Formula, Symmetry, Case, measured, Functional, Volume [Å³/atom]
Ce3NaRb2S6, C2/m, -, -, PBEsol, 27.2
TiMgO3, Cmcm, -, TiMgO3 (R-3): volume 10.25 Å³/atom (diffraction), rigid-ion Morse (force field), 10.1
Ta2Si, I4/mcm, -1.5% biaxial strain in the (001) plane, -, HSE06, 15.8
RbBiSeTe, R3m, -, -, r2SCAN, 35.6
Bi2In2PdAg, F222, -, -, PBEsol, 22.9
Cd4SSe2Te, R3m, -, -, r2SCAN, 29.4
2H-SiC, P63mc, -1.2% uniaxial strain along [1-100], unstrained SiC (P63mc): volume 10.34 Å³/atom (diffraction), SevenNet-l3i5 (machine-learned potential), 10.4
Mg4Cl3FAt4, I-42m, -, -, rVV10, 27.9